First-principles data

Calculations on Ge7Si5 (P3m1, #156) with PBE (remark: doubtful: the gap is so narrow that the bands may be crossed or inverted) yield a calculated band gap of 0.1 eV. With GFN1-xTB (tight binding), we obtain for a 2D form of Mo2SeS3 (biaxial strain ε_∥ = +0.8%) a hole mass (harmonic mean over directions) of 1.266 m_e, an energy relative to the unstrained cell of 1.309 meV/atom and a mean in-plane stress, positive in tension of 0.819 N/m. With PBE, we obtain for CoFe3 (Cmmm, #65) (-1.5% strain applied along the [010] axis) a volume of 11 Å³/atom. With MEAM (force field), we obtain for Co4Pd (Cmcm) (-1.5% uniaxial strain along [100]) an energy relative to the unstrained cell of 2.794 meV/atom and a uniaxial stress, positive in tension of -5.094 GPa. When GaN (F-43m) is measured, the electronic permittivity is 5.35 (zinc blende, single crystal, 300 K). With PBE, we obtain for zinc-blende GaN (F-43m, #216) a mean electronic relative permittivity of 6.189. Measurements on K2S3 (Cmc21) find a volume of 27.08 Å³/atom (diffraction). Calculations on K2S3 (Cmc21, #36) with PBEsol yield a volume of 26 Å³/atom. With r2SCAN+D3(BJ), we obtain for NbAlSe2Te2 (P-6m2, #187) a formation energy of -0.5 eV/atom. With r2SCAN+D4, we obtain for B2 AgLi (+2% strain along [110], no Poisson relaxation) a density of states within about 0.2 eV of the Fermi level of 0.275 states/eV per atom, an energy relative to the unstrained cell of 1.502 meV/atom and a uniaxial stress, positive in tension of 1.569 GPa. With MACE-MPA-0 (machine-learned potential), we obtain for GaScY2N4 (R3m, #160) a volume of 13 Å³/atom. Calculations on antiperovskite SnSc3C with WC yield a density of states within about 0.2 eV of the Fermi level of 0.487 states/eV per atom, a shear modulus (Hill average) of 86.96 GPa, a Young's modulus (Hill average) of 206.0 GPa, an elastic constant C11 of 240.9 GPa, an elastic constant C12 of 42.71 GPa and an elastic constant C44 of 79.69 GPa. Calculations on Zr2CaPbO6 (Cmmm, #65) with HSEsol yield a calculated band gap of 4.1 eV. With PBE, we obtain for GaCo6InN2 (P4/mmm) a density of states within about 0.2 eV of the Fermi level of 0.708 states/eV per atom, a spin polarisation near the Fermi level of -21.91 % and a largest spin moment on one atom of 0.785 μB. Calculations on Sr2MgTeO6 (Fm-3m, #225) (in the unit cell of MgBa2TeO6) with LAK yield a calculated band gap of 2.8 eV. With PBE, we obtain for Ti2BaSrO6 (Amm2, #38) a mean electron effective mass of 0.75 m_e. With PET-OMat-S (machine-learned potential), we obtain for TiTa5C3N3 (Imm2, #44) a volume of 12 Å³/atom. As measured, Li2CuO2 (Immm) has a volume of 9.62 Å³/atom (diffraction). With LDA, we obtain for Li2CuO2 (C2/m) a volume of 9 Å³/atom. Calculations on a 2D form of BiSb3Te6 (biaxial strain ε_∥ = +0.5%) with PBE+D3(BJ) yield an energy relative to the unstrained cell of 0.395 meV/atom and a mean in-plane stress, positive in tension of 0.389 N/m. Calculations on β-Pd3Mg (Pm-3m, #221) with PBE yield a bulk modulus of 130 GPa. With LDA, we obtain for ScB7N8 (Cm, #8) (+2% strain applied along the [010] axis) (remark: doubtful) a hole mass (harmonic mean over directions) of 1.843 m_e. Calculations on HfTiGe2Si2 (C2) with rSCAN (remark: doubtful: it includes the strain energy of another functional's geometry) yield a formation energy of -0.4 eV/atom. Calculations on Co6TiGe6 (P6/mmm, #191) with PBEsol yield a lattice constant a of 4.961 Å, a lattice constant c of 7.643 Å, a density of 8.534 g/cm³, a mean distance to the nearest neighbour of 2.421 Å, a shortest distance from Co to its first shell of neighbours of 2.380 Å and a longest distance from Co to its first shell of neighbours of 2.564 Å. With r2SCAN, we obtain for rutile TiO2 (P42/mnm, #136) (remark: doubtful: it includes the strain energy of another functional's geometry) an energy relative to the P6422 structure of -140.2 meV/atom. With GFN1-xTB (tight binding), we obtain for Ge3Si2 (R-3m, #166) (+1.2% isotropic strain within the (0001) plane) an energy relative to the unstrained cell of 3.132 meV/atom and a mean in-plane stress, positive in tension of 1.757 GPa. With PBEsol, we obtain for Mo2WTa2 (I4mm, #107) (-0.75% isotropic strain within the (001) plane) a strain normal to the (001) plane of 0.579 %.